First-principles data

## Ag₂Te₂Se (201̄) surface in R3̄m
r²SCAN+rVV10 results
surface energy: 0.38 J/m2

## carbon dioxide in P4₂/mnm
r²SCAN+rVV10 results
formation energy: -1.38 eV/atom

## ZrVSi in Pnma
r2SCAN results
volume: 16.4 Å³/atom
experiment: ZrVSi (P4/nmm): volume = 16.41 Å³/atom (diffraction)

## HoSbO₄ (001) surface in P1̄
band alignment in G0W0 (on r²SCAN's bands) results
remark: 4f levels left out
ionisation energy by G0W0: 7.47 eV
electron affinity by G0W0 at the most stable face: 2.49 eV